Computed values

Experiment gives Na3Li3Al2F12 (Ia-3d) a volume of 11.13 Å³/atom (diffraction).
Task: estimate the PBE0 result for cryolithionite (Na₃Li₃Al₂F₁₂).
Answer: V/N 11 Å3/atom

Task: estimate the r2SCAN+rVV10 result for Li₂TeI₆ in P-31m.
Answer: V/N 35 Å3/atom

Task: estimate the r2SCAN+rVV10 result for KTh2Te6 in Amm2.
Answer: V/N 36 Å3/atom

Q: What does PBE give for CsBa₂I₅ in Cmcm (without spin polarization)?
A: The V/N is 66 Å3/atom.